Calculated properties

DFT-PBEsol predicts that V2GaS4 in I41/amd has a V/N of 17.5 Å³/atom. DFT-PBEsol gives KAgCdS₂ in P2/c a V/N of 25.5 Å³/atom. DFT (r2SCAN) predicts that Cs₂LiLuI₆ in Fm3̄m has a V/N of 42.4 Å³/atom. DFT (r2SCAN) gives Ag₂Te₂S in C2/m (-1.5% strain applied along the [010] axis) a V/N of 27.2 Å³/atom. PET-OMAD-S (machine-learned potential) predicts that TiMoGe in Pnma (P = 5 GPa) has a V/N of 15.0 Å³/atom. DFT-PBEsol gives SrLi2S2 in I41/amd a V/N of 21.9 Å³/atom. PET-OMat-S (machine-learned potential) predicts that FeCo₄Cu₃ in Pmmm (+2% (100) biaxial strain) has a V/N of 11.5 Å³/atom. PET-OMat-S (machine-learned potential) gives Zr₆MnSn₂ in P6̄2m (P = 8 GPa) a V/N of 20.1 Å³/atom. Experimentally, CrSi (P213) has a volume of 12.33 Å³/atom (diffraction). DFT-PBEsol gives CrSi in Pm3̄m a V/N of 11.5 Å³/atom. r2SCAN+rVV10 predicts that C₆H₁₈Br₂N₂Pd in C2/m has a V/N of 10.0 Å³/atom. hybrid DFT (HSE06) predicts that Sn₃Ge₃Se₅Te in P4mm (-1.6% (001) biaxial strain) has a V/N of 25.3 Å³/atom. PET-OMat-S (machine-learned potential) gives In₂SnGeS₄ in P2/m a V/N of 22.8 Å³/atom. hybrid DFT (HSE06) predicts that Sc₃SnP₂ in P6₃/mmc has a V/N of 20.7 Å³/atom. DFT (r2SCAN) predicts that SrBa₂YTe₄ in P2/m has a V/N of 37.8 Å³/atom. As measured, unstrained AuAl2 (Fm-3m) has a volume of 18.00 Å³/atom (diffraction). DFT (r2SCAN) predicts that purple plague (AuAl2) in Fm-3m (+2% uniaxial strain along [110]) has a V/N of 18.2 Å³/atom. DFT (r2SCAN) predicts that Mg₂ScWO₆ in R3 (R3 ordering, 100% unlike pairs) has a V/N of 10.9 Å³/atom.